- Ag12Sn3Sb [Pmm2]: revTPSS (remark: doubtful: it includes the strain energy of another functional's geometry) heat of formation -0.06 eV per atom
- CuCl2 [P-3m1]: PBEsol+D3(BJ) volume per atom 18.3 Å³ per atom; vs expt.: CuCl2 (C2/m): volume = 21.92 Å³/atom (diffraction)
- MnMoH [P3m1]: PET-OMat-S (machine-learned potential) (remark: without LO-TO splitting) ω_max(Γ) 924 cm-1
- CaF2-type CoSi2: GFN1-xTB (tight binding) lowest ω_opt(Γ) (< 0 if imaginary) 308.9 cm-1
- Ta2VC3 [Immm], -1.2% biaxial strain in the (001) plane: PBE N(E) within ~0.2 eV of EF 0.432 states/eV per atom, ΔE vs. the undeformed cell 6.819 meV per atom, average in-plane stress (tensile positive) -8.142 GPa
- ZrCoBi [F-43m], -0.5% strain applied along the [001] axis: PBEsol calculated min. direct gap 1.725 eV
- Ti4CN3 [Cmmm], biaxial ε∥ = +1%, (001) plane: PBEsol volume per atom 9.6 Å³ per atom
- B2NSb [P-6m2]: rev-vdW-DF2 theoretical density 4.158 g/cm³, average nearest-neighbour interatomic distance 1.944 Å, unit-cell edge length a 3.367 Å, lattice constant c 6.400 Å, mean bond length between the Sb site and its 3 nearest neighbours 1.944 Å
- Al2ZrO5 [Cmcm]: r2SCAN volume per atom 11.1 Å³ per atom
- PbVGe2 [P3m1]: PBE (remark: doubtful) magnetization M 0.20 Bohr magnetons per atom
- ordered Mg0.5Zn0.5O [Cm], +0.75% strain applied along the [100] axis: PBE calculated min. direct gap 1.876 eV; vs expt.: Mg0.5Zn0.5O (alloy, P63mc): band gap = 4.5 eV (film)
- CaIn2ZrO6 [R32], with the lattice vectors of PbIn2ZrO6: r2SCAN effective mass of electrons 0.47 m_0
- ordered Pt2Si0.25Ge0.75 [P-6m2]: SevenNet-l3i5 (machine-learned potential) (remark: doubtful: it relaxed to a cell whose proportions differ from the given one's by over 8%) heat of formation -0.35 eV per atom
- CuPt-ordered InAlP2 [R3m]: mBJ calculated min. direct gap 2.263 eV; vs expt.: In0.5Al0.5P (zincblende random alloy, F-43m): smallest direct gap = 2.6 eV (film, low-temperature optical absorption)
- 1T-VTe2 [P-3m1], +2% strain applied along the [0001] axis: PBE+D3(BJ) volume per atom 23.6 Å³ per atom; vs expt.: unstrained VTe2 (C2/m): volume = 24.47 Å³/atom (diffraction)
- FePt [R-3m]: LDA (VWN) magnetization M 1.56 Bohr magnetons per atom; vs expt.: FePt (P4/mmm): saturation moment per atom = 1.7 μB (magnetization)